Simulation summary

Compound; Symmetry; System; Theory; Result; experiment
B2 RuAl; Pm-3m; uniaxial strain ∥ [111]: -1.5%; r²SCAN; room-temperature resistivity 6.7 μΩ cm; unstrained RuAl (Pm-3m): resistivity = 14.3 μΩ cm (polycrystal, 300 K, van der Pauw)
orthorhombic Ca3MgF8; Immm; -; PBEsol; "min. optical phonon freq. at Γ (imag. as negative) 48.54 cm⁻¹; average electronic part of the relative permittivity 2.125; long-wavelength refractive index n_∞ averaged over polarisation directions 1.458"; -
hexagonal YZrZn6; P-6m2; -; PBEsol; calculated band gap 0.00 eV; -
trigonal MgZn5S5Se; P3m1; -; PBEsol+D3(BJ); calculated E_g^dir 1.558 eV; -